1T-tin(IV) selenide (P3̄m1, trigonal), +1.2% (0001) biaxial strain / PBE+D3(BJ) / unit-cell edge length a: 3.881 Å / unit-cell parameter c: 5.913 Å / volumetric mass density: 5.957 g/cm³ / avg. NN distance rNN: 2.740 Å / d_min(Sn–first shell): 2.740 Å / maximum first-shell Sn–neighbour separation r_max: 2.740 Å [experimental value: unstrained SnSe2 (P-3m1): a = 3.81, c = 6.14 Å (single crystal); unstrained SnSe2 (trigonal, P-3m1): density = 6.01 g/cm³]
SnMoS4 (P3m1), at 2 GPa / rev-vdW-DF2 / volume change: -4.609 %
CsPb₂Cl₅ (I4/mcm, tetragonal) / DFT-LDA / hole effective mass (harmonic mean over directions): 1.652 m₀
ordered Zr₀.₆Hf₀.₄S₂ (I4/mmm, tetragonal), external pressure of 1.5 GPa / DFT (PBEsol) / DOS near EF (about ±0.4 eV): 0.226 states/eV per atom
tetragonal lead titanium oxide / DFT (PBEsol) / single-crystal elastic constant C44: 56.53 GPa / Poisson's ratio (Hill): 0.259 / longitudinal acoustic velocity (polycrystalline average): 4.236 km s⁻¹ / transverse sound velocity vt of the polycrystalline aggregate: 2.417 km s⁻¹ / Debye temperature ΘD from the average sound velocity: 343.8 K [experimental value: C44 = 69 GPa (tetragonal), Poisson's ratio = 0.2 (tetragonal perovskite), Debye temperature = 337 K (polycrystal, calorimetric, specific heat)]
cesium lead iodide dibromide (P4/mmm, tetragonal) / DFT (r2SCAN) / effective mass of electrons: 0.19 m₀
Ga₄PN₃ (P4̄3m, cubic) / PET-OMAD-S (machine-learned potential) / empirical Vickers hardness estimate: 11.82 GPa / longitudinal acoustic velocity (polycrystalline average): 6.698 km s⁻¹ / transverse sound velocity vt of the polycrystalline aggregate: 3.782 km s⁻¹ / Debye temperature ΘD from the average sound velocity: 528.0 K
NaBeAs (P63/mmc), started as P63/mmc / AM05 / heat of formation: -0.3 eV atom⁻¹
BiPN₂F₂, 2D form / HSE06+D3(BJ) / EA: 2.3 eV
Ge2Si (Pmn21), -1.5% uniaxial strain along [001] / DFT-LDA / calculated lowest direct band-gap energy E_dir: 0.271 eV
Pb₂CGe (P4̄m2, tetragonal) / DFT (r2SCAN) / DOS near EF (about ±0.2 eV): 0.275 states/eV per atom
bismuth(III) telluride (R3̄m, rhombohedral), +0.75% (0001) biaxial strain / PBE+D3(BJ) / mean atomic volume: 34 A^3/atom [experimental value: unstrained Bi2Te3 (R-3m): volume = 33.95 Å³/atom (diffraction)]
Rb₃Fe₂ZnF₉ (P6₃/mmc, hexagonal) / PBE+U / highest spin moment of any atom: 3.780 μ_B
InBSb₂ (P3m1, trigonal) / PET-MAD-S 1.6 (machine-learned potential) (remark: without LO-TO splitting) / maximum zone-center phonon frequency (no LO-TO splitting): 540 cm⁻¹
CoNiCuSn (P2₁/m, monoclinic), +0.75% uniaxial strain parallel to [001] / MACE-MPA-0 (machine-learned potential) / mean atomic volume: 13 A^3/atom
TiV2NbO8 (Cmm2), -1% uniaxial strain along [001] / DFT (PBE) / magnetic moment per atom: 0.2 μ_B/atom